First-principles data

When ScRh3B in Pm-3m is calculated with PET-MAD-S 1.6 (machine-learned potential), the cell volume per atom is 13.7 Å³/atom. Experimentally, it has a volume of 13.56 Å³/atom (diffraction).
We ran DFT-LDA on KBaZrNbO6 in F-43m, cubic (-0.8% (001) biaxial strain) and found that its cell volume per atom is 13.2 Å³/atom.
When 4H-Ge in P63/mmc is calculated with GGA-PBE, the cell volume per atom is 24.0 Å³/atom. As measured, Ge (Fd-3m) has a volume of 22.63 Å³/atom (diffraction).
When cooperite (platinous sulfide) is calculated with r2SCAN meta-GGA, the cell volume per atom is 18.7 Å³/atom. In the lab, it shows a volume of 18.36 Å³/atom (diffraction).